Simulation summary

Compound & Space group & Case & observed & Functional & Result \\
\hline
Ti3Nb2C2N3 & Imm2 & - & - & r2SCAN & a-axis length 3.071 Å; b-axis lattice constant 4.341 Å; length of lattice vector c 15.42 Å; mass per unit volume 6.389 g/cc; average nearest-neighbor distance ⟨dNN⟩ 2.154 Å; smallest first-neighbour distance of carbon 2.124 Å \\
SnGeSe2 & R-3m, #166 & - & - & PBE & a-axis length 4.141 Å; length of lattice vector c 20.37 Å; mass per unit volume 5.753 g/cc; average nearest-neighbor distance ⟨dNN⟩ 2.899 Å; smallest first-neighbour distance of tin 3.003 Å; distance from tin to the furthest atom in its first coordination sphere 3.003 Å \\
rhombohedral tetraaluminium tricarbide & - & biaxial ε∥ = +3%, (0001) plane & unstrained Al4C3 (D71, R-3m): density 2.95 g/cm³; unstrained Al4C3 (D7_1 type, R-3m): a = 3.33, c = 24.98 Å & PBEsol & a-axis length 3.439 Å; length of lattice vector c 24.77 Å; mass per unit volume 2.827 g/cc; average nearest-neighbor distance ⟨dNN⟩ 1.987 Å; smallest first-neighbour distance of carbon 1.919 Å; distance from carbon to the furthest atom in its first coordination sphere 2.217 Å \\
WCrO6 & P4/mmm, #123 & under an applied pressure of 12 GPa & - & PBEsol & a-axis length 3.667 Å; length of lattice vector c 7.253 Å; mass per unit volume 5.649 g/cc; average nearest-neighbor distance ⟨dNN⟩ 1.803 Å; smallest first-neighbour distance of tungsten 1.834 Å; distance from tungsten to the furthest atom in its first coordination sphere 1.874 Å \\
D023 MnPd3 & - & in the ferromagnetic phase & MnPd3 (I4/mmm): a = 3.913, c = 15.496 Å (diffraction) & PBE & a-axis length 3.933 Å; length of lattice vector c 15.67 Å; mass per unit volume 10.26 g/cc; average nearest-neighbor distance ⟨dNN⟩ 2.767 Å \\
MoMn5Ir2 & Amm2, #38 & biaxial ε∥ = -1.6%, (010) plane & - & PBEsol & a-axis length 4.027 Å; b-axis lattice constant 5.287 Å; length of lattice vector c 8.852 Å; mass per unit volume 13.31 g/cc; average nearest-neighbor distance ⟨dNN⟩ 2.458 Å; smallest first-neighbour distance of manganese 2.420 Å \\
BaNiSnTe4 & I-4, #82 & biaxial ε∥ = +0.75%, (001) plane & - & PBE & a-axis length 9.167 Å; length of lattice vector c 5.410 Å; mass per unit volume 6.028 g/cc; average nearest-neighbor distance ⟨dNN⟩ 2.760 Å; smallest first-neighbour distance of nickel 2.571 Å; distance from nickel to the furthest atom in its first coordination sphere 2.705 Å \\
TiMoC2 & R-3m, #166 & - & - & PBE & a-axis length 3.058 Å; length of lattice vector c 15.14 Å; mass per unit volume 6.819 g/cc; average nearest-neighbor distance ⟨dNN⟩ 2.166 Å \\
NbW2MoS8 & P-6m2 & - & - & PBE+D3(BJ) & a-axis length 3.188 Å; length of lattice vector c 24.06 Å; mass per unit volume 6.377 g/cc; average nearest-neighbor distance ⟨dNN⟩ 2.419 Å \\
Sn2CGe & Pm & - & - & PBEsol & a-axis length 6.302 Å; b-axis lattice constant 2.790 Å; length of lattice vector c 8.856 Å; mass per unit volume 6.966 g/cc; average nearest-neighbor distance ⟨dNN⟩ 2.216 Å; lattice angle β of the conventional cell 99.63 ° \\
Fe2Ni5 & C2/m & +1.5% biaxial strain in the (001) plane & - & PBEsol & a-axis length 8.299 Å; b-axis lattice constant 2.498 Å; length of lattice vector c 7.293 Å; mass per unit volume 8.934 g/cc; average nearest-neighbor distance ⟨dNN⟩ 2.448 Å; smallest first-neighbour distance of nickel 2.424 Å \\
HfZrO3Te & - & sheet, +1% uniaxial strain along a shortest lattice vector & - & PBEsol & a-axis length 3.244 Å; b-axis lattice constant 3.975 Å; average nearest-neighbor distance ⟨dNN⟩ 2.168 Å; thickness between the outermost atoms 5.679 Å; smallest first-neighbour distance of zirconium 2.095 Å; distance from zirconium to the furthest atom in its first coordination sphere 2.287 Å \\